DFT results

crystal  symmetry  method  remark  result  measured
LiI  Fm-3m  LDA  without LO-TO splitting  highest zone-center phonon 171 cm-1  LiI (Fm-3m): highest zone-centre phonon 144 cm⁻¹ (film, far-infrared transmission)
N-phase NaNbO$_{3}$  -  PBE  -  volume 12 Å³/atom  volume 11.93 Å³/atom (84 K, diffraction)